DFT results

Q: What does optB88-vdW//rev-vdW-DF2 give for the reaction CN* → C* + N* on Si-terminated Mo₅Si₃(110) (remark: the same calculation in rev-vdW-DF2 missed its lab check)?
A: The intrinsic activation energy of the surface step, from the adsorbed reactant is 2.12 eV.

Q: What does DFT (r2SCAN) give for B2 ScCu (Pm3̄m)?
A: The lattice parameter a is 3.237 Å.
In the lab, ScCu (Pm-3m) shows a = 3.257 Å (experimental lattice constant quoted from earlier work).